Q: What does DFT-PBEsol give for BaMgAg2Au [No. 44]?
A: The cell volume per atom is 23.9 Å³ per atom.

Task: estimate the DFT-PBEsol result for wurtzite SiGe (external pressure of 4 GPa) (remark: without LO-TO splitting).
Answer: highest optical phonon frequency at Γ 423 cm⁻¹
As measured, Si0.5Ge0.5 (diamond-type random alloy, Fd-3m) has a highest zone-centre phonon of 490 cm⁻¹ (film, 300 K, Raman scattering).

Q: What does vdW-DF3-opt1 give for In3Al2P4As [No. 160] (lattice parameters set to Ga3Al2P4As values)?
A: The calculated direct band gap is 1.639 eV.

Q: What does CHGNet 0.3.0+D3(BJ) (machine-learned potential) give for HfZr4S3Se7 [No. 156]?
A: The lowest zone-center optical phonon frequency (negative if imaginary) is 10.25 cm⁻¹.

Q: What does PET-OMAD-S (machine-learned potential) give for AgCuIn2Se4 [No. 82] (shear strain of +4.5% between the [001] and [100] directions)?
A: The strain energy per atom is 3.749 meV per atom and the shear stress τ is 1.053 GPa.

Q: What does SOGGA give for FrBiF6 [No. 148]?
A: The elastic stiffness coefficient c33 is 26.14 GPa, the elastic stiffness coefficient c44 is 2.87 GPa, the ν (Hill average) is 0.279, the longitudinal wave velocity of the polycrystalline aggregate is 1.807 km/s, the aggregate shear-wave velocity VS is 1.001 km/s and the θD from the mean sound velocity is 122.8 K.

Q: What does MACE-MPA-0 (machine-learned potential) give for SnMo3Se8 [No. 148]?
A: The formation energy per atom is -0.25 eV atom⁻¹.

Q: What does DFT-PBEsol give for W2Mo4RuAg [No. 47]?
A: The formation energy per atom is 0.25 eV atom⁻¹.